With SevenNet-0 (machine-learned potential), we obtain for Hf₂Ti₂VN₅ (hafnium titanium vanadium nitride) in R3m, #160 (remark: without LO-TO splitting) an ω_max(Γ) of 538 cm-1.

Experiment gives Y2Pd2Pb (P4/mbm) a = 7.726, c = 3.678 Å (diffraction). With PBEsol, we obtain for Y2Pd2Pb in P4/mbm a ρ of 9.113 g/cm3, an average distance from each atom to its closest neighbor of 2.846 Å, a unit cell dimension a of 7.709 Å, a c lattice constant of 3.666 Å and a mean bond length between the Y site and its 6 nearest neighbours of 2.930 Å.

With WC, we obtain for Rb₃Cl₂I in P6̄m2, #187 a CBM effective mass of 0.39 m_0.

With PBE, we obtain for NbZrGe₂O₈ in P4̄m2, #115 (6 GPa) (remark: doubtful) a DOS near EF (about ±0.4 eV) of 0.176 states/eV per atom.

When RuLiGa2 (Fm-3m) is measured, the volume is 14.03 Å³/atom (diffraction). Calculations on the Ru-Li-Ga compound RuLiGa₂ in Fm3̄m, #225 with PBEsol yield a volume per atom of 13 Å³ per atom.

With PET-MAD-S 1.6 (machine-learned potential), we obtain for Hf₂SiN₄ in Fd3̄m, #227 (under biaxial strain of +2% in the (111) plane) a strain energy per atom of 15.60 meV per atom and a mean in-plane stress σ∥ (positive = tensile) of 10.66 GPa.

With PBE, we obtain for Na₂HgO₂ (sodium mercury oxide) in I4/mmm, #139 (under +3.6% shear between [100] and [001]) a strain energy per atom of 0.875 meV per atom and a shear stress of 0.459 GPa.

Calculations on rhombohedral GaLaO3 in R-3c (+2.4% biaxial strain in the (0001) plane, other dimensions held) with PBE yield a frequency of the lowest Γ-point optical mode (negative values denote imaginary frequencies) of 41.60 cm-1.

Calculations on ordered Cd₀.₅Zn₀.₅SnO₂ in Imm2, #44 (3 GPa) with r2SCAN+D3(BJ) yield a distance from zinc to the furthest atom in its first coordination sphere of 2.010 Å and a relative volume variation of -7.218 %.

Calculations on Ga₃AlAs₃Bi in Amm2, #38 with r2SCAN yield a volume per atom of 25 Å³ per atom.

With PBE, we obtain for ordered CaCd₀.₅Zn₀.₅O₂ in P4/mmm, #123 an enthalpy of formation of -2.0 eV/atom.

Calculations on TaNbS5 in Amm2 with optB88-vdW yield an enthalpy of formation of -0.8 eV/atom.

In experiments on BN (hexagonal (h-BN), P63/mmc), the smallest direct gap is 6.4 eV (film, 300 K, photocurrent spectroscopy). With HSE06@PBE, we obtain for boron nitride in Fmm2, #42 a calculated minimum direct band gap of 5.918 eV.

Calculations on cristobalite-like germanium diselenide in I4̄2d, #122 (-0.8% uniaxial strain parallel to [100]) with PBEsol yield a directional harmonic mean hole mass ⟨1/mh*⟩⁻¹ of 0.372 m_0, a strain energy per atom of 0.113 meV per atom and a uniaxial tensile stress (negative in compression) of -0.116 GPa.

With PBE, we obtain for ordered Sn₀.₅Ge₀.₂₅Si₀.₂₅ in P3m1, #156 (under biaxial strain of +0.75% in the (0001) plane) a frequency of the lowest Γ-point optical mode (negative values denote imaginary frequencies) of 38.34 cm-1.

With r2SCAN, we obtain for NiMoP₂ (nickel molybdenum phosphide) in P6₃/mmc, #194 (+2.4% uniaxial strain parallel to [0001]) a volume per atom of 13 Å³ per atom.

Calculations on YSc2Al2N5 in R3m with MACE-MPA-0 (machine-learned potential) (remark: without LO-TO splitting) yield an ω_max(Γ) of 659 cm-1.

In experiments on ZnS (wurtzite 2H, P63mc), the density is 4.09 g/cm³ (X-ray density). With PBE, we obtain for zinc sulfide in P3₁21, #152 a ρ of 4.857 g/cm3, an average distance from each atom to its closest neighbor of 2.505 Å, a unit cell dimension a of 3.611 Å, a c lattice constant of 8.849 Å and a mean bond length between the Zn site and its 6 nearest neighbours of 2.554 Å.

With rigid-ion Morse (force field), we obtain for ordered Sn₀.₂₅Si₀.₇₅O₂ in C2, #5 a volume per atom of 15 Å³ per atom.

Calculations on WCoAl10 in R-3 with PBE yield a volume per atom of 15 Å³ per atom.

Measurements on unstrained BaMg2Bi2 (P-3m1) find a volume of 33.63 Å³/atom (diffraction). With LDA, we obtain for the Ba-Mg-Bi compound BaMg₂Bi₂ in P3̄m1, #164 (+2.4% uniaxial strain parallel to [0001]) a volume per atom of 33 Å³ per atom.

With HSE06, we obtain for ordered Ga₀.₂Al₀.₈P in I4̄m2, #119 (under biaxial strain of -0.5% in the (001) plane) a calculated band gap of 2.3 eV.

With PBE, we obtain for the Hg-Al compound Hg₃Al in I4/mmm, #139 a calculated band gap of 0.0 eV.

With vdW-DF, we obtain for MgCd₂Se₃ (magnesium cadmium selenide) in P2₁, #4 a directional harmonic mean hole mass ⟨1/mh*⟩⁻¹ of 0.372 m_0.

With rSCAN, we obtain for VNb₂CN₂ in C2, #5 (remark: doubtful: it includes the strain energy of another functional's geometry) an enthalpy of formation of -1.0 eV/atom.

With MACE-MPA-0 (machine-learned potential), we obtain for the Nb-Mo-Ru compound Nb₂MoRu₉ in P4/mmm, #123 a volume per atom of 15 Å³ per atom.

Calculations on VNbO₄ (vanadium niobium oxide) in I4̄m2, #119 (under biaxial strain of -1% in the (001) plane) with PBEsol yield a magnetization M of 0.3 μB/atom.

Calculations on CSi₃ in R3, #146 with PET-OMAD-S (machine-learned potential) yield a volume per atom of 15 Å³ per atom.

With SevenNet-l3i5 (machine-learned potential), we obtain for Na₂LaYO₄ (sodium lanthanum yttrium oxide) in C2/m, #12 (-2% uniaxial strain parallel to [100]) a strain energy per atom of 1.607 meV per atom and a uniaxial tensile stress (negative in compression) of -1.665 GPa.

With PBE, we obtain for BaPbSn₂O₆ (barium lead tin oxide) in Amm2, #38 a CBM effective mass of 0.24 m_0.

Experimentally, LaNi3 (R-3m) has a volume of 15.56 Å³/atom (diffraction). With PBEsol, we obtain for the La-Ni compound LaNi₃ in R3̄m, #166 a volume per atom of 15 Å³ per atom.

Calculations on InGa₅N₆ (indium gallium nitride) in P3m1, #156 (under biaxial strain of +1.5% in the (0001) plane) with PBEsol yield a directional harmonic mean hole mass ⟨1/mh*⟩⁻¹ of 0.518 m_0, a strain energy per atom of 6.053 meV per atom and a mean in-plane stress σ∥ (positive = tensile) of 5.356 GPa.